Calculated properties

Compound & Space group & Case & Method & Remark & Result & measured \\
\hline
AgGaNBr & R3m & (11-20) surface, 8.3-Å-thick slab & DFT-HSE06 & - & computed smallest valence-to-conduction band gap at the same k-point 1.677 eV & - \\
CdCl2-type CoCl$_2$ & R-3m & isolated sheet, layer number N = 1 & DFT-HSE06 & - & largest single-site spin moment (m$_{max}$) 2.690 μ_B & - \\
r-BN & R3m & isolated sheet, 4-layer-thick film & HSE06@PBE & doubtful & CBM depth below vacuum 1.3 eV & BN (cubic, F-43m): electron affinity = -0.3 eV \\
Ga$_3$PAsSb & P3m1 & - & PET-OMAD-S (machine-learned potential) & - & VRH shear modulus G 34.35 GPa; VRH-averaged elastic modulus E 86.77 GPa; c$_{11}$ 110.0 GPa; c$_{12}$ 37.66 GPa; c$_{13}$ 31.60 GPa; c$_{33}$ 127.9 GPa & - \\
NbWB$_4$ & P-6m2 & - & DFT-PBEsol & - & near-Fermi-level density of states (DOS, window half-width ≈ 0.4 eV) 0.247 states/eV per atom & - \\
GaAlSb$_2$ & Cm & (010) surface, 4.4-Å-thick slab & DFT (LDA) & - & CBM depth below vacuum 3.9 eV & - \\
Al$_3$As$_2$Bi & I-4m2 & (100) surface, 4.2-Å-thick slab & LAK & - & CBM depth below vacuum 3.4 eV & - \\
CsCl-type MnV & - & (110) surface, 6.0-Å-thick slab & DFT-PBE & doubtful & near-Fermi-level density of states (DOS, window half-width ≈ 0.2 eV) 1.180 states/eV per atom & - \\
HfSTe & P3m1 & isolated sheet, 3-layer-thick film & DFT (LDA) & doubtful & WF 5.2 eV & - \\
Ga$_6$PNAs$_3$Sb & P1 & point defect Ge$_{As}$ (site 3 of 3), 1-in-12 replacement & DFT (LDA) & - & near-Fermi-level density of states (DOS, window half-width ≈ 0.4 eV) 0.114 states/eV per atom & - \\
cubic BAs & F-43m & Se substituting for As, 1 in 16 & DFT-PBEsol & doubtful & substitutional energy 1.6 eV & - \\
half-Heusler NbRuSb & F-43m & (110) surface, 6.6 Å film & DFT-PBE & - & WF 4.2 eV & - \\
Pr & P6$_3$/mmc & - & r2SCAN+rVV10 & doubtful & V/N 37 Å3/atom & Pr (Fm-3m): volume = 34.37 Å³/atom (diffraction) \\
cubic ZrOS & - & (001) surface, 5.7-Å-thick slab & DFT (LDA) & - & IP 5.7 eV & - \\
fluorite-type Al$_2$Cu & - & (110) surface, 12.3-Å-thick slab & DFT-PBE & - & E$_{surf}$ 1.2 J/m² & - \\
alpha-quartz SiO2 & P3221 & (0001) surface, 9.1 Å film & HSE06@PBE & - & CBM depth below vacuum 4.2 eV & SiO2 (phase not stated): electron affinity = 0.9 eV \\
Hf$_2$SSe$_2$Te & P3m1 & - & PBE+D3(BJ) & - & formation enthalpy -1.3 eV atom⁻¹ & - \\
IrAl$_2$ & P4/mmm & point defect Fe$_{Al}$, 1-in-16 replacement & DFT-PBE & - & substitutional energy 0.9 eV & - \\
GaN & - & (10-10) surface slab, approx. thickness 14 Å, B instead of the outermost Ga & DFT-PBEsol & - & computed smallest valence-to-conduction band gap at the same k-point 1.878 eV & - \\
WMoS$_2$Te$_2$ & Cm & isolated sheet, 3-layer-thick film & DFT (LDA) & - & hole eff. mass (directional harmonic avg.) 1.906 mₑ & - \\
Ta3NbTi2C6 & Pm & - & DFT-PBE & - & near-Fermi-level density of states (DOS, window half-width ≈ 0.4 eV) 0.321 states/eV per atom & - \\
Zn$_2$SeTe & P3m1 & (11-20) surface, 4.1-Å-thick slab & DFT-PBEsol & - & mean NN distance 2.418 Å; vertical distance between the film's topmost and bottommost nuclei 2.757 Å; shortest nearest-neighbor distance 2.368 Å & - \\
HgMg4ZnS4Se2 & Cm & - & DFT-r2SCAN & - & computed band gap E$_g$ 2.0 eV & - \\
Y$_3$ScO$_6$ & R3 & point defect Ba$_{Y}$ (site 1 of 3), 1-in-9 replacement & DFT (LDA) & - & total spin moment per cell 1 μ_B; largest single-site spin moment (m$_{max}$) 0.167 μ_B & - \\